DFT (PBE) gives LaBiAl₂O₆ (R32) a hole conductivity effective mass (directional harmonic mean) of 1.778 m₀.

DFT (PBE) predicts that ScInN2 (R-3m) has a lowest optical phonon frequency at Γ (imaginary shown as negative) of 98.94 cm^-1.

DFT (PBEsol) gives a two-dimensional crystal of TaNbSe₂S₂I₄ (uniaxially strained in-plane by +1.5%, normal to a shortest lattice vector) an in-plane lateral strain of -0.279 %.

DFT (PBE) predicts that Ga₆AlP₃As₄ (R3m) (remark: doubtful: it includes the strain energy of another functional's geometry) has an E_f of -0.38 eV per atom.

AM05 predicts that In (R-3m) has a D(E) averaged from about 0.4 eV below to about 0.4 eV above EF of 0.442 states/eV per atom.

DFT (PBE) gives sodium alanate (NaAlH₄) (I4₁/a) ((001)-plane biaxial strain: -4.5%, cell clamped out of plane) an average nearest-neighbor distance ⟨dNN⟩ of 1.736 Å, a minimum distance from Al to its nearest neighbors of 1.630 Å and a maximum distance from Al to its first-shell neighbors of 1.630 Å.

DFT (PBE) predicts that a two-dimensional crystal of Hf₄ZrS₁₀ (uniaxially strained in-plane by +3%, normal to a shortest lattice vector) has an ionization potential of 6.38 eV.

DFT (r2SCAN) predicts that a sheet of Sb2Se2Te (+0.75% uniaxial strain in its plane, at right angles to a shortest lattice vector) has an average nearest-neighbor distance ⟨dNN⟩ of 2.878 Å, a geometric thickness (center to center of the outermost atoms) of 7.115 Å, a minimum distance from Sb to its nearest neighbors of 2.809 Å, a maximum distance from Sb to its first-shell neighbors of 3.160 Å and an in-plane lateral strain of -0.236 %.

DFT (PBEsol) gives cesium tin(IV) iodide (Cs₂SnI₆) (Fm3̄m) (-1% [001] uniaxial strain) a V/N of 42.8 Å^3/atom. In the lab, unstrained Cs2SnI6 (Fm-3m) shows a volume of 43.67 Å³/atom (293 K, diffraction).

DFT (PBEsol) gives a two-dimensional crystal of vanadium(III) bromide (VBr₃) a magnetic moment per atom of 0.50 Bohr magnetons per atom.

PBE+D3 gives InGa2AlO6 (R3) (-3% biaxial strain in the (0001) plane) a computed bandgap of 2.97 eV.

SevenNet-0 (machine-learned potential) gives Fe₄SnSi₃ (R3) (+1% [0001] uniaxial strain) a strain energy Es of 0.537 meV per atom and a tension-positive uniaxial stress of 1.370 GPa.

DFT (PBEsol) gives LaRhGe3 (I4mm) a D(E) averaged from about 0.2 eV below to about 0.2 eV above EF of 0.331 states/eV per atom.

DFT (PBEsol) predicts that TaWC₂ (C2/m) has a minimum distance from W to its nearest neighbors of 2.145 Å and a maximum distance from W to its first-shell neighbors of 2.267 Å.

MACE-MPA-0 (machine-learned potential) gives willemite-II silicon nitride (I4̄3d) (remark: without LO-TO splitting) an ω_max(Γ) of 919 cm^-1. In the lab, Si3N4 (beta, P63/m) shows a highest zone-centre phonon of 1045 cm⁻¹ (ceramic, 300 K, micro-Raman).

DFT (PBE) gives Sb₂Se₈I (I422) a ρ of 4.979 g/cm3, an average nearest-neighbor distance ⟨dNN⟩ of 2.582 Å, a lattice constant a of 9.227 Å, a c of 15.70 Å and an average Sb-site bond length (8 nearest neighbors) of 3.025 Å.

DFT (PBEsol) gives wurtzite ZnS (P63mc) a V/N of 19.3 Å^3/atom. Experimentally, ZnS (P63mc) has a volume of 19.81 Å³/atom (diffraction).

PET-OMat-S (machine-learned potential) predicts that AlB₅P₆ (Cm) (-1.6% [100] uniaxial strain) has a V/N of 13.0 Å^3/atom.

DFT (PBE) gives TiAl (P-6m2) a lattice constant a of 2.880 Å, a c of 4.647 Å, a ρ of 3.722 g/cm3, an average nearest-neighbor distance ⟨dNN⟩ of 2.857 Å and a d_min(Al–any atom) of 2.857 Å. Experiment gives TiAl (γ, L1_0, P4/mmm) a density of 3.837 g/cm³.

Vashishta (force field) gives 2H-SiC (P63mc) (+1.5% biaxial strain in the (10-10) plane) a strain energy Es of 6.117 meV per atom and a mean in-plane stress (negative in compression) of 6.250 GPa.

MACE-MPA-0 (machine-learned potential) predicts that MoAg (Cmmm) has a polycrystalline shear modulus in the Voigt-Reuss-Hill approximation of 45.67 GPa and an E_VRH of 126.5 GPa.

vdW-DF-C09 predicts that HfZrW₂Mo₂ (Imm2) ((001)-plane biaxial strain: +2.25%, cell clamped out of plane) has a D(E) averaged from about 0.2 eV below to about 0.2 eV above EF of 0.507 states/eV per atom, a strain energy Es of 26.74 meV per atom and a mean in-plane stress (negative in compression) of 9.966 GPa.

PET-OMat-S+D3(BJ) (machine-learned potential) gives CdSiN2 (R3m) a stiffness matrix element C44 of 45.95 GPa.

DFT (PBEsol) gives Ni₆SbTe₂ (I4mm) a D(E) averaged from about 0.2 eV below to about 0.2 eV above EF of 0.704 states/eV per atom.